First-principles data

SevenNet-l3i5+D3(BJ) (machine-learned potential) run on KNaHI (P4mm) finished: mean atomic volume = 30.9 A^3/atom
PBEsol run on perovskite RbMnF3 (Pm-3m) finished: mean atomic volume = 14.9 A^3/atom
PBE run on zincblende ZnSe (F-43m), (001) biaxial strain, ε = -3% finished: mean atomic volume = 23.0 A^3/atom [measured: unstrained ZnSe (F-43m): volume 22.55 Å³/atom (diffraction)]
PET-OMAD-S (machine-learned potential) run on Zr2NbN3 (P-3m1), (11-20) biaxial strain, ε = +1.2% finished: mean atomic volume = 11.5 A^3/atom
PBE run on Mg2ZnO3 (P-3m1) finished: mean atomic volume = 9.8 A^3/atom
PBEsol run on TaAl3 (Cmmm) finished: mean atomic volume = 16.1 A^3/atom [measured: TaAl3 (I4/mmm): volume 15.75 Å³/atom (293 K, diffraction)]
LDA run on BiSb (P2_1/m) finished: mean atomic volume = 32.2 A^3/atom
PBEsol run on Hg3Zn3S5Se (P3m1), (0001) biaxial strain, ε = +2% finished: mean atomic volume = 23.3 A^3/atom
PBEsol run on ordered Hf0.25Zr0.75O2 (Pmm2), -1.6% uniaxial strain parallel to [010] finished: mean atomic volume = 11.0 A^3/atom
PBEsol run on Sr2HfNbO6 (P4/mmm), under 9 GPa finished: mean atomic volume = 12.8 A^3/atom
PBEsol run on TaHf2N3 (P-6m2) finished: mean atomic volume = 11.3 A^3/atom
EAM (force field) run on TiNi2Ag (Fm-3m) finished: mean atomic volume = 14.5 A^3/atom